Simulation summary

## AsSe2 (C2/m)
r2SCAN+rVV10 results
volume: 26.9 Å³/atom

## Ta29AsN50 (Amm2)
r2SCAN meta-GGA results
volume: 12.7 Å³/atom

## Bi2ZnPtCs2 (P-4m2)
r2SCAN+rVV10 results
volume: 34.6 Å³/atom

## Cs2TaNbN4 (I-4)
r2SCAN meta-GGA results
volume: 21.2 Å³/atom

## Au3W9C8 (P-6m2)
r2SCAN meta-GGA results
volume: 11.8 Å³/atom

## VRe4B3 (I4/mcm)
r2SCAN meta-GGA results
volume: 10.9 Å³/atom

## Y3Ge2Sb (Pmmn)
r2SCAN meta-GGA results
volume: 25.2 Å³/atom

## Sn3SiO4(PO4)2 (P1)
r2SCAN meta-GGA results
volume: 13.6 Å³/atom

## Zr3Hf2N4 (P-3m1)
r2SCAN meta-GGA results
volume: 13.2 Å³/atom

## Cu4YSrBaO8 (Amm2)
r2SCAN meta-GGA results
volume: 13.1 Å³/atom

## PtLa2N2 (I4/mmm)
r2SCAN+rVV10 results
volume: 17.7 Å³/atom

## Sr2Ta2O7 (Fd-3m)
r2SCAN+rVV10 results
volume: 13.6 Å³/atom
expt.: Sr2Ta2O7 (Cmc21): volume 13.84 Å³/atom (diffraction)

## AlMnFe2 (I4/mmm)
r2SCAN meta-GGA results
volume: 12.6 Å³/atom

## TcHg10CaTe4S8 (P1)
r2SCAN+rVV10 results
volume: 27.7 Å³/atom

## Ti3Ru4Ge (Im-3m)
r2SCAN meta-GGA results
volume: 14.1 Å³/atom

## Al2La8Ba2As2O3 (I4/mmm)
r2SCAN+rVV10 results
volume: 26.8 Å³/atom